Calculated properties

| compound | symmetry | case | functional | remark | result | experiment |
|---|---|---|---|---|---|---|
| Hf₅Si₃ (hafnium silicide) | No. 193 | compare: mixture | PBEsol | - | volume in PBEsol 18.00 Å³ per atom; formation energy in PBEsol -0.806 eV per atom | formation enthalpy = -559 kJ/mol, or -0.724 eV/atom (298 K) |
| Zr₃GeSi | No. 65 | - | r2SCAN | - | energy of formation -0.91 eV per atom | - |
| benitoite (TiBaSi₃O₉) | - | neutral v_O | r2SCAN | - | change of the net moment by a vacancy 0.00 μB | - |
| HfBeSi (hafnium beryllium silicide) | No. 194 | (112̄0) face | the study of adsorption in the RPA (on RPBE's orbitals and structures) | - | energy of CO on one atom less that at its best other site, in the RPA 0.17 eV | - |
| CaPt₄Ga₂ intermetallic | No. 136 | (301) face | PBEsol | - | work function 4.33 eV | - |
| Li₃CoMn₂O₆ (lithium cobalt manganese oxide) | No. 5 | - | HSE06 | - | calculated band gap 2.64 eV | - |
| 6H-perovskite Ru₂BiBa₃O₉ | - | (010) face | r2SCAN | - | surface energy 0.68 J/m² | - |
| LiCaN (lithium calcium nitride) | No. 62 | - | r2SCAN | - | energy of formation -0.78 eV per atom | formation enthalpy = -217 kJ/mol (powder, high-temperature oxide melt drop solution calorimetry) |
| SiP | P63/mmc | - | r²SCAN+rVV10 | - | density 2.38 g/cm³; energy above competing phases -39 meV/atom; cohesive energy 4.35 eV/atom | SiP (Cmc21): density = 2.4 g/cm³ (powder) |
| ZnLi₂SiTe₄ | No. 121 | (112) face | r2SCAN | - | surface energy 0.35 J/m² | - |
| MnAl₄ intermetallic | No. 87 | - | r2SCAN | - | shear modulus 43 GPa; Young's modulus 111 GPa | - |
| TmAsS | No. 62 | - | r2SCAN | 4f moments left out | net moment 0.00 μB per atom | - |